First-principles data

## actinium tin bromide (AcSn₂Br₇) (#11)
DFT-HSE06 results
theoretical direct gap E_g^dir: 3.04 eV

## lithium iron sulfide (Li₂Fe₅S₈) (#3)
DFT-r2SCAN results
mass density: 2.88 g/cm^3
E_hull (compound itself excluded from the hull): 44 meV/atom
crystal binding energy relative to isolated atoms: 4.04 eV/atom

## actinium nickel manganese oxide (Ac₂NiMnO₆) (#12)
r2SCAN+U results
volume per atom: 12.2 Å^3/atom

## strontium ruthenium hydride (Sr₂RuH₄) (#63)
r2SCANh results
E_form: -0.53 eV/atom

## sodium cadmium oxide (Na₂Cd₂O₃) (#5)
DFT-r2SCAN results
volume per atom: 14.6 Å^3/atom

## sodium arsenide (Na₃As) (#194)
AFQMC on cohesion (with the RPA's size correction) results
cohesive energy from auxiliary-field quantum Monte Carlo: 2.07 eV/atom
proportion of the cohesion energy arising from correlation effects: 48 %

## K₂VO₂(AsO₄) (#4)
DFT-r2SCAN results
E_form: -2.09 eV/atom

## BeCo2O4 (Fd-3m)
DFT-r2SCAN results
remark: without LO-TO splitting
highest Γ-point phonon frequency: 713 cm^-1

## hexagonal cobalt(II) oxide
r2SCAN+U results
mass density: 5.21 g/cm^3
E_hull (compound itself excluded from the hull): -72 meV/atom
observed: CoO (fcc, Fm-3m): density 6.45 g/cm³

## antimony selenoiodide (SbSeI) (#216)
DFT-HSE06 results
theoretical bandgap: 1.84 eV
observed: SbSeI (Pnma): band gap 1.71 eV

## YNiGe (Imm2), no spin
DFT-r2SCAN results
volume per atom: 18.1 Å^3/atom

## barium scandium ruthenium oxide (Ba₂ScRuO₆) (#225), bands: r2scan
constrained RPA (on r2SCAN's bands without spin) results
Hubbard parameter U of the frontier d bands in the constrained random-phase approximation: 2.5 eV
J_H (cRPA, frontier d bands): 0.21 eV
correlation strength U/W of the frontier d bands from constrained RPA: 2.05
ratio (cost of electron transfer between two ions)/(orbital broadening by hopping): 2.74